Computed values

Formula, Space group, Case, Method, Cell volume per atom [A^3/atom], lab value
tetragonal Hf₄Sb₃AsBi₄, I4mm, -, optB88-vdW, 26.7, -
tetragonal Rb₂BaSrSb₂, P4̄m2, -, SevenNet-l3i5 (machine-learned potential), 48.8, -
tetragonal Sr₃MgAg₂, P4/mmm, -, SG4, 31.0, -
trigonal SnReS₃Se, P3m1, -, r2SCAN+D3(BJ), 20.8, -
tetragonal B₅N₄Sb, I4̄, -, DFT (LDA), 7.7, -
trigonal Ca₃S₂Se, P3̄m1, -, DFT-PBEsol, 23.3, -
tetragonal NbCr₇, I4/mmm, -, PET-OMat-S (machine-learned potential), 12.4, -
CuAu-type copper indium diselenide, -, +3% biaxial strain parallel to (001), rSCAN, 25.0, "unstrained CuInSe2 (I-42d): volume = 24.30 Å³/atom (293 K, diffraction)"